DFT results

In the lab, CuS (P63/mmc) shows a volume of 16.97 Å³/atom (diffraction). When CuS in F-43m is calculated with MACE-MPA-0 (machine-learned potential), the cell volume per atom is 18.0 Å^3/atom.
We ran PET-OMat-S (machine-learned potential) on TiMnNiAl in F-43m, No. 216 and found that its cell volume per atom is 12.6 Å^3/atom.
When unstrained AlN (P63mc) is measured, the volume is 10.43 Å³/atom (diffraction). We ran r2SCAN on AlN in F-43m (-1% biaxial strain in the (001) plane) and found that its cell volume per atom is 10.3 Å^3/atom.
When TaAu₄ in I4/mmm, No. 139 is calculated with r2SCAN, the cell volume per atom is 17.5 Å^3/atom.